## HgZnSn2Sb4 (Aem2)
r²SCAN results
density of states within about 0.4 eV of the Fermi energy: 0.108 states/eV per atom
total energy with respect to the I-4-ordered phase: 17.88 meV per atom

## PbSnGePAs (P1)
PET-MAD-S 1.6 (machine-learned potential) results
G_VRH: 12.87 GPa
Young's modulus (Voigt–Reuss–Hill average): 35.21 GPa
Poisson's ratio νH in the Hill approximation: 0.368
longitudinal sound velocity vl (polycrystalline): 3.150 km s⁻¹
shear sound speed (polycrystalline): 1.439 km s⁻¹
Debye temperature from elastic constants: 161.0 K

## LiNO3 (R-3c), ε_[1-100] = +1%, uniaxial
GGA-PBEsol results
remark: without LO-TO splitting
maximum zone-center phonon frequency (no LO-TO splitting): 1410 cm⁻¹
measured: unstrained LiNO3 (R-3c): highest zone-centre phonon = 1385 cm⁻¹ (single crystal, polarized Raman spectroscopy)

## PbHgS2 (P4/mmm)
LDA results
density of states within about 0.2 eV of the Fermi energy: 0.227 states/eV per atom
average Fermi velocity: 7.488 10⁵ m/s
G_VRH: 28.29 GPa
Young's modulus (Voigt–Reuss–Hill average): 75.14 GPa
elastic constant C11: 109.7 GPa
elastic constant C12: 66.45 GPa

## CrPt2In (P4/mmm), +2.4% biaxial strain parallel to (001)
GGA-PBEsol results
volume: 16.1 Å^3/atom

## CaGeSe2O8 (R-3m), on the lattice of CaGeS2O8
r²SCAN results
electron effective mass m*: 0.45 m0

## Na2NiCl5 (I4mm)
HSE06 results
remark: doubtful: it relaxed to a cell whose proportions differ from the given one's by over 8%
volume: 29.1 Å^3/atom

## Sr4CaZn (P4/mmm), -1.2% biaxial strain in the (001) plane
r²SCAN+SOC results
volume: 43.9 Å^3/atom

## In2Sb2S3Te3 (P2/m)
r²SCAN+D3(BJ) results
smallest first-neighbour distance of sulfur: 2.528 Å
longest center-to-vertex distance in the S coordination polyhedron: 3.113 Å

## C4H12F4O2Se2Sn2 (P-1), ε_[100] = +2.4%, uniaxial
PBEsol+D3(BJ) results
remark: doubtful: the cell may not be fully relaxed
electron effective mass m*: 1.41 m0

## K5PdAgO2 (P4/mmm), ε_[001] = +1%, uniaxial
HSE06 results
unit-cell parameter a: 5.342 Å
cell parameter along the c axis: 9.387 Å
ρ: 2.739 g/cm³
⟨dNN⟩: 2.590 Å
smallest first-neighbour distance of oxygen: 2.071 Å
longest center-to-vertex distance in the O coordination polyhedron: 2.071 Å

## MgVO2 (C2/m)
WC+U results
net magnetization: 0.00 μ_B/atom

## NiAs-type NbS, ε_[1-100] = -3%, uniaxial
PET-MAD-S 1.6 (machine-learned potential) results
E(ε) − E(0): 6.549 meV per atom
tension-positive uniaxial stress: -4.321 GPa

## Cu3Al2InSe6 (C2)
r²SCAN+D3(BJ) results
volume: 21.9 Å^3/atom

## WRh2Al (P4/mmm), -1% biaxial strain in the (100) plane
vdW-DF-cx results
density of states within about 0.2 eV of the Fermi energy: 0.298 states/eV per atom
average Fermi velocity: 6.184 10⁵ m/s

## TaNiGa (Cmcm), -3% biaxial strain in the (010) plane
MACE-MPA-0 (machine-learned potential) results
volume: 14.2 Å^3/atom